DFT results

We ran AM05 on AlB2N3 (space group Cmc21, no. 36) (P = 4 GPa) and found that its me* is 0.87 mₑ. When zinc-blende aluminum monophosphide (space group F-43m, no. 216) (under uniaxial strain of -0.8% in the [110] direction) is calculated with PET-OMAD-S (machine-learned potential), the volume per atom is 20.4 Å³ per atom. We ran MACE-MPA-0 (machine-learned potential) on Ti2TaCo6Al3 (space group Pmm2, no. 25) (+0.5% (001) biaxial strain) and found that its volume per atom is 12.8 Å³ per atom. We ran SevenNet-0 (machine-learned potential) on In3AlSb4 (space group Pmm2, no. 25) (+0.75% (100) biaxial strain) and found that its volume per atom is 35.2 Å³ per atom. When Mg5ZnO6 (space group P31m, no. 157) (+3% biaxial strain parallel to (10-10), zero out-of-plane strain) is calculated with DFT (PBEsol), the me* is 0.31 mₑ. When In2AlGaS6 (space group P1, no. 1) is calculated with r2SCAN+rVV10, the calculated smallest direct gap is 1.959 eV. When Rb12IClBr10 (space group C2/m, no. 12) is calculated with AM05, the me* is 0.34 mₑ. We ran PBEsol+SOC on a 2D form of Sb4SeTe5 and found that its ionisation energy is 4.98 eV. We ran PET-MAD-S 1.6 (machine-learned potential) on lithium metagermanate (space group Cmc21, no. 36) (-2.4% (001) biaxial strain) and found that its volume per atom is 10.2 Å³ per atom. Measurements on unstrained Li2GeO3 (Cmc21) find a volume of 10.66 Å³/atom (diffraction). When ScIn2AlO6 (space group R3, no. 146) is calculated with DFT (PBE), the cell parameter a is 5.342 Å, the c-axis lattice parameter is 14.18 Å, the mass per unit volume is 5.651 g cm⁻³ and the mean NN distance is 2.008 Å. We ran optB88-vdW on Mn2FePd (space group P4/mmm, no. 123) and found that its total magnetic moment per atom is 1.99 μB/atom. When Ga3AlB2N6 (space group Cm) is calculated with DFT (PBEsol), the orientationally averaged effective hole mass (harmonic average) is 0.665 mₑ. When CaSrTi2O6 (space group Amm2, no. 38) (-1% (001) biaxial strain) is calculated with r2SCAN+D3(BJ)-ATM, the volume per atom is 11.5 Å³ per atom. When Hf2W5N7 (space group C2/m, no. 12) is calculated with PET-OMAD-S (machine-learned potential), the volume per atom is 10.5 Å³ per atom. When Ti4CN3 (space group C2/m) (+0.8% uniaxial strain along [100]) is calculated with DFT (PBEsol), the cell parameter a is 9.998 Å, the lattice constant b is 2.981 Å, the c-axis lattice parameter is 5.166 Å, the mass per unit volume is 5.377 g cm⁻³, the mean NN distance is 2.107 Å and the distance from titanium to the closest atom in its first coordination shell is 2.100 Å. We ran MACE-MPA-0 (machine-learned potential) on Ni3Si (space group Pm-3m) and found that its heat of formation is -0.44 eV/atom. In the lab, it shows a formation enthalpy of -149 kJ/mol (298 K). We ran HSE06@PBE on YInGaN3 (space group C2/m, no. 12) (P = 12 GPa) and found that its calculated smallest direct gap is 2.304 eV. When Cd5SSe2Te2 (space group Imm2) is calculated with DFT-LDA (remark: doubtful), the DOS near EF (about ±0.2 eV) is 0.224 states/eV per atom. When Li2TiSiO5 (space group P4/nmm) (+1.5% biaxial strain in the (001) plane, other dimensions held) is calculated with DFT (r2SCAN), the orientationally averaged effective hole mass (harmonic average) is 1.540 mₑ, the E(ε) − E(0) is 4.245 meV atom⁻¹ and the average in-plane stress (tensile positive) is 4.959 GPa. We ran DFT (PBEsol) on lithium indate (space group I41/amd, no. 141) (+1.2% (001) biaxial strain) and found that its E(ε) − E(0) is 1.998 meV atom⁻¹ and its average in-plane stress (tensile positive) is 2.556 GPa. When LiPdGaF6 (space group P-31c) (-1% biaxial strain in the (0001) plane) is calculated with DFT (r2SCAN), the volume per atom is 11.2 Å³ per atom. When Li2PbHfSe4 (space group Pmm2, no. 25) (P = 1 GPa) is calculated with DFT (PBEsol), the calculated smallest direct gap is 0.500 eV. We ran DFT (PBE) on AgPS2 (space group R-3, no. 148) (remark: doubtful: it includes the strain energy of another functional's geometry) and found that its heat of formation is -0.13 eV/atom. When DyLaNi2C4 (space group Amm2, no. 38) (+2.4% biaxial strain parallel to (001), zero out-of-plane strain) is calculated with DFT (PBEsol), the DOS near EF (about ±0.2 eV) is 0.996 states/eV per atom, the spin polarization around the Fermi energy is -70.06 %, the maximum local spin moment is 4.682 Bohr magnetons, the E(ε) − E(0) is 14.88 meV atom⁻¹ and the average in-plane stress (tensile positive) is 7.423 GPa. When InPbSe2 (space group P4/mmm, no. 123) is calculated with MACE-MPA-0 (machine-learned potential), the C44 is 12.02 GPa, the polycrystalline Poisson's ratio ν (Hill average) is 0.327, the longitudinal sound velocity vl (polycrystalline) is 3.160 km/s, the vt (polycrystal) is 1.602 km/s and the Debye temperature derived from elastic moduli is 175.7 K. We ran PET-OMat-S+D3(BJ) (machine-learned potential) on zinc-blende cadmium(II) selenide (space group F-43m, no. 216) and found that its B0 is 50 GPa. Measurements on CdSe (P63mc) find a bulk modulus of 53.2 GPa (ultrasonics). We ran GW (G0W0 from LDA) on orthorhombic barium titanium oxide and found that its calculated smallest direct gap is 4.173 eV. Experimentally, BaTiO3 (tetragonal, P4mm) has a smallest direct gap of 3.13 eV (single crystal, 298 K, from k^2 extrapolation, optical absorption edge). We ran DFT (PBEsol) on LaLuGa2O6 (space group I-42m, no. 121) (remark: doubtful) and found that its orientationally averaged effective hole mass (harmonic average) is 0.987 mₑ. We ran DFT (r2SCAN) on ScInN2 (space group P4/mmm, no. 123) ([110] axis strained by +1%, remaining dimensions unchanged) and found that its lowest optical-branch frequency at the BZ center (negative for an imaginary mode) is 152.5 1/cm. When monostrontium ruthenate (space group I4/mcm, no. 140) (under uniaxial strain of -1.2% in the [110] direction) is calculated with MACE-MPA-0 (machine-learned potential), the E(ε) − E(0) is 0.863 meV atom⁻¹ and the uniaxial stress σ (positive in tension) is -1.867 GPa. We ran DFT (PBE) on Sn4P3 (space group R-3m) (+0.75% uniaxial strain along [11-20]) and found that its mean lateral strain ε_lat is -0.224 %. When NbRuCoAl (space group P4mm, no. 99) is calculated with DFT (PBEsol), the DOS near EF (about ±0.2 eV) is 0.715 states/eV per atom and the average electron speed at the Fermi level is 2.923 10⁵ m/s.